Simulation summary

When W on the Sc site in Heusler ScPd2Sn (1/8 substitution) is calculated with LDA, the near-Fermi-level density of states (DOS, window half-width ≈ 0.4 eV) is 0.470 states/eV per atom. We ran r²SCAN on Li on the Ga site in Sc2Cu3Ga (R-3m) (1/4 substitution) and found that its substitution energy E_sub is 1.59 eV. When MnFe4Ni (Amm2) is calculated with MEAM (force field) (remark: without LO-TO splitting), the highest Γ-point phonon frequency is 286 cm⁻¹. When Ca3Bi3As2PSe2S (P1) is calculated with r²SCAN, the effective mass of electrons is 0.92 m0. When Co2Te2ClBr (Pmm2) is calculated with rVV10 (remark: doubtful), the near-Fermi-level density of states (DOS, window half-width ≈ 0.2 eV) is 0.511 states/eV per atom and the spin polarization ratio near the Fermi energy is -7.61 %. When the (110) surface of La5PSe4 (I4/mmm) (9.0 Å thick film) is calculated with r²SCAN, the surface energy is 0.57 J m-2. We ran rVV10 on a neutral S vacancy (next to 2 Hf and 1 V) in HfVS2Se2 (Cm) (36-atom supercell, elemental reference states) and found that its formation energy is 2.30 eV. As measured, undoped NiO (R-3m) has a band gap of 4.0 eV (powder, O K-edge x-ray emission and absorption). We ran DD-RSH-CAM on Hf on the Ni site in NiO (R-3m) (1/14 substitution) (remark: doubtful: the moment doesn't fit the electron count, so bands are partly filled on this k-mesh) and found that its theoretical widest DOS gap near the Fermi level EF is 4.117 eV, its theoretical highest occupied to lowest unoccupied eigenvalue gap is 0.000 eV, its total magnetization of the cell is 3.001 μ_B and its maximum local spin moment is 1.771 μ_B. When a neutral Pt vacancy (next to 2 Cr, 8 Pt and 2 Sb) in CrPt6Sb (P4/mmm) (32-atom supercell, elemental reference states) is calculated with TM (remark: doubtful: it includes the strain energy of another functional's geometry), the formation energy is 1.22 eV. Experiment gives Ag2GeS3 (Cmc21) a smallest direct gap of 2.13 eV (powder, UV-vis diffuse reflectance). When Ag2GeS3 (Imm2) is calculated with mBEEF, the theoretical lowest direct bandgap is 0.371 eV. When VW4Si10 (Fmmm) is calculated with PET-OMat-S (machine-learned potential), the compression modulus is 206 GPa. We ran r²SCAN on a neutral Te vacancy (site 2 of 3) in a sheet of Mo2SeTe3 (cell size N_atoms = 36) (remark: doubtful) and found that its E_vac − EF is 4.62 eV.